Calculated properties

Task: estimate the PBE result for double perovskite Ba2MoNiO6 (remark: not the ground state).
Answer: crystallographic density Dx 6.556 g/cm^3, average nearest-neighbor distance 2.143 Å, a 8.104 Å and average distance from the Ni site to its 6 nearest neighbors 2.110 Å
Experimentally, it has a = 8.041 Å (295 K, neutron powder diffraction).

Q: What does PBE give for NaCl-type scandium monophosphide?
A: The crystallographic density Dx is 3.369 g/cm^3, the average nearest-neighbor distance is 2.655 Å, the a is 5.310 Å and the average distance from the P site to its 6 nearest neighbors is 2.655 Å.
Experimentally, it has a density of 3.28 g/cm³ (X-ray) and a = 5.312 Å (diffraction).

Task: estimate the PBEsol result for ZrTiO4 (zirconium titanate) (C2).
Answer: crystallographic density Dx 2.154 g/cm^3, average nearest-neighbor distance 1.865 Å, a 10.35 Å, unit-cell parameter b 5.976 Å, c-axis length 10.12 Å and conventional unit cell angle β 90.04 degrees
In the lab, ZrTiO4 (orthorhombic, Pbcn) shows a density of 5.15 g/cm³ (theoretical density from unit cell).

Task: estimate the PBE result for spinel zinc indate ((001) biaxial strain, ε = -0.5%).
Answer: crystallographic density Dx 6.455 g/cm^3, average nearest-neighbor distance 2.096 Å, shortest O–neighbor distance in the first coordination shell 2.052 Å, distance from O to its farthest first-shell neighbor 2.213 Å and strain perpendicular to the (001) plane 0.542 %

Task: estimate the PBE+D3(BJ) result for MoS4Sn (P-6m2).
Answer: crystallographic density Dx 4.884 g/cm^3, average nearest-neighbor distance 2.500 Å, a 3.367 Å, c-axis length 11.88 Å and average distance from the Sn site to its 6 nearest neighbors 2.546 Å

Q: What does PBEsol give for ZrN (P63/mmc) (started as P-3m1)?
A: The crystallographic density Dx is 7.455 g/cm^3, the average nearest-neighbor distance is 2.273 Å, the a is 3.158 Å, the c-axis length is 5.429 Å and the shortest Zr nearest-neighbor distance is 2.273 Å.
In the lab, ZrN (phase not stated) shows a density of 7.09 g/cm³ (cubic).

Q: What does r²SCAN+D3(BJ) give for BiCl2LiS (Cmcm)?
A: The crystallographic density Dx is 4.910 g/cm^3, the average nearest-neighbor distance is 2.537 Å, the a is 3.872 Å, the unit-cell parameter b is 12.26 Å, the c-axis length is 9.085 Å and the average distance from the Li site to its 2 nearest neighbors is 2.406 Å.

Task: estimate the PBE+D3(BJ) result for příbramite (copper antimony diselenide).
Answer: crystallographic density Dx 6.197 g/cm^3, average nearest-neighbor distance 2.446 Å, a 6.314 Å, unit-cell parameter b 3.967 Å, c-axis length 14.69 Å and d_avg (Se site to first-shell neighbours) 2.440 Å

Task: estimate the PBEsol result for Sc2O3 (scandium(III) oxide) (R3m).
Answer: crystallographic density Dx 3.796 g/cm^3, average nearest-neighbor distance 2.040 Å, a 3.385 Å, c-axis length 18.23 Å and d_avg (Sc site to first-shell neighbours) 2.103 Å
Experiment gives Sc2O3 (body-centred cubic, Ia-3) a density of 3.864 g/cm³.

Task: estimate the PBEsol result for AlAs3In2 (P3m1).
Answer: crystallographic density Dx 5.061 g/cm^3, average nearest-neighbor distance 2.540 Å, a 4.208 Å, c-axis length 10.30 Å and average distance from the As site to its 4 nearest neighbors 2.578 Å

Q: What does PBEsol give for CeMg (Pm-3m) (under uniaxial strain of +1.6% in the [001] direction)?
A: The crystallographic density Dx is 5.137 g/cm^3, the average nearest-neighbor distance is 3.256 Å, the shortest Mg–neighbor distance in the first coordination shell is 3.256 Å, the distance from Mg to its farthest first-shell neighbor is 3.256 Å and the average Poisson strain is -0.694 %.

Task: estimate the PBEsol result for AgAlCs2H6 (Fm-3m).
Answer: crystallographic density Dx 4.824 g/cm^3, average nearest-neighbor distance 2.102 Å, a 8.243 Å and average distance from the Ag site to its 6 nearest neighbors 2.280 Å

Q: What does LDA give for CrLi2O3 (C2/m) (remark: not the ground state)?
A: The crystallographic density Dx is 4.042 g/cm^3, the average nearest-neighbor distance is 1.915 Å, the a is 4.829 Å, the unit-cell parameter b is 8.353 Å, the c-axis length is 4.929 Å and the conventional unit cell angle β is 109.8 degrees.

Task: estimate the PBE result for Al2As4BGa (P3m1).
Answer: crystallographic density Dx 4.252 g/cm^3, average nearest-neighbor distance 2.336 Å, a 3.886 Å, c-axis length 12.97 Å and d_avg (As site to first-shell neighbours) 2.393 Å

Task: estimate the PBEsol result for platinum cobalt oxide delafossite.
Answer: crystallographic density Dx 11.04 g/cm^3, average nearest-neighbor distance 2.063 Å, a 2.699 Å, c-axis length 20.45 Å and average distance from the Pt site to its 6 nearest neighbors 2.699 Å
In the lab, CoPtO2 (R-3m) shows a = 2.82, c = 17.8 Å (delafossite).

Task: estimate the r²SCAN result for Pb2ZrTiO6 (lead zirconate titanate 50/50) (P4/mmm).
Answer: crystallographic density Dx 8.110 g/cm^3, average nearest-neighbor distance 2.159 Å, a 5.710 Å, c-axis length 4.079 Å and average distance from the Pb site to its 12 nearest neighbors 2.865 Å

Q: What does PBE+D3(BJ) give for TaInF5 (Immm)?
A: The crystallographic density Dx is 4.599 g/cm^3, the average nearest-neighbor distance is 2.025 Å, the a is 4.007 Å and the average distance from the In site to its 2 nearest neighbors is 2.004 Å.

Q: What does rev-vdW-DF2 give for AsB2N (P3m1)?
A: The crystallographic density Dx is 3.789 g/cm^3, the average nearest-neighbor distance is 1.867 Å, the a is 2.631 Å, the c-axis length is 16.17 Å and the d_avg (As site to first-shell neighbours) is 2.319 Å.

Task: estimate the PBEsol result for CdTe4Zn3 (P-43m).
Answer: crystallographic density Dx 5.765 g/cm^3, average nearest-neighbor distance 2.660 Å, a 6.179 Å and average distance from the Te site to its 4 nearest neighbors 2.677 Å

Task: estimate the LDA result for Cd2Hg2S3Se (Pmm2).
Answer: crystallographic density Dx 6.588 g/cm^3, average nearest-neighbor distance 2.527 Å, a 4.149 Å, unit-cell parameter b 4.155 Å, c-axis length 11.72 Å and average distance from the Hg site to its 4 nearest neighbors 2.552 Å

Q: What does PBE+D3(BJ) give for NbS2Se2Ta (P3m1)?
A: The crystallographic density Dx is 6.831 g/cm^3, the average nearest-neighbor distance is 2.508 Å, the a is 3.360 Å, the c-axis length is 12.33 Å and the average distance from the Ta site to its 6 nearest neighbors is 2.532 Å.

Task: estimate the PBE result for Mg2Sr (Cmcm).
Answer: crystallographic density Dx 2.347 g/cm^3, average nearest-neighbor distance 3.267 Å, a 12.20 Å, unit-cell parameter b 5.837 Å, c-axis length 5.416 Å and shortest Mg nearest-neighbor distance 3.144 Å

Task: estimate the PBEsol result for Co5CuPt2 (P3m1).
Answer: crystallographic density Dx 12.88 g/cm^3, average nearest-neighbor distance 2.496 Å, a 2.598 Å, c-axis length 16.51 Å and average distance from the Pt site to its 12 nearest neighbors 2.625 Å

Task: estimate the r²SCAN result for HfPb3S9Ti2 (Cmmm).
Answer: crystallographic density Dx 5.677 g/cm^3, average nearest-neighbor distance 2.488 Å, a 6.859 Å, unit-cell parameter b 21.00 Å, c-axis length 4.811 Å and average distance from the S site to its 2 nearest neighbors 2.440 Å

Q: What does rVV10 give for PbSc2Te4 (R-3m)?
A: The crystallographic density Dx is 5.945 g/cm^3, the average nearest-neighbor distance is 2.997 Å, the a is 4.293 Å, the c-axis length is 42.40 Å and the average distance from the Pb site to its 6 nearest neighbors is 3.254 Å.

Q: What does r²SCAN+D3(BJ) give for MoNb3S7Se (P3m1)?
A: The crystallographic density Dx is 4.847 g/cm^3, the average nearest-neighbor distance is 2.463 Å, the a is 3.308 Å, the c-axis length is 24.51 Å and the average distance from the Nb site to its 6 nearest neighbors is 2.464 Å.

Task: estimate the PBEsol result for Ba4Co2P3Cl3 (C2/m).
Answer: crystallographic density Dx 4.279 g/cm^3, average nearest-neighbor distance 2.649 Å, a 17.41 Å, unit-cell parameter b 4.468 Å, c-axis length 8.815 Å and conventional unit cell angle β 101.2 degrees

Task: estimate the PBEsol result for HfNb2O8Ti (C222).
Answer: crystallographic density Dx 5.815 g/cm^3, average nearest-neighbor distance 2.003 Å, a 5.560 Å, unit-cell parameter b 9.971 Å, c-axis length 5.565 Å and average distance from the Nb site to its 6 nearest neighbors 2.014 Å

Q: What does PBE give for Br6MgZn2 (P-3m1)?
A: The crystallographic density Dx is 3.604 g/cm^3, the average nearest-neighbor distance is 2.305 Å, the a is 6.211 Å, the c-axis length is 8.751 Å and the average distance from the Zn site to its 8 nearest neighbors is 3.294 Å.

Task: estimate the PBE result for CuCr2O4 (copper(II) chromite) (Fd-3m).
Answer: crystallographic density Dx 5.249 g/cm^3, average nearest-neighbor distance 1.987 Å, a 8.368 Å and average distance from the Cu site to its 4 nearest neighbors 2.014 Å
Measurements on it find a = 8.35 Å (spinel). Measurements on CuCr2O4 (phase not stated) find a density of 5.4 g/cm³ (tetragonal).

Task: estimate the PBE result for HfSe8TiZr2 (C222).
Answer: crystallographic density Dx 5.498 g/cm^3, average nearest-neighbor distance 2.609 Å, a 7.476 Å, unit-cell parameter b 11.25 Å, c-axis length 7.477 Å and average distance from the Se site to its 3 nearest neighbors 2.645 Å

Q: What does PBEsol give for LiNbO3 (LN) (Amm2)?
A: The crystallographic density Dx is 4.003 g/cm^3, the average nearest-neighbor distance is 1.875 Å, the a is 3.857 Å, the unit-cell parameter b is 5.482 Å, the c-axis length is 5.801 Å and the average distance from the Li site to its 12 nearest neighbors is 2.781 Å.
Experimentally, LiNbO3 (R3c) has a density of 4.7 g/cm³ (single crystal, Li-deficient).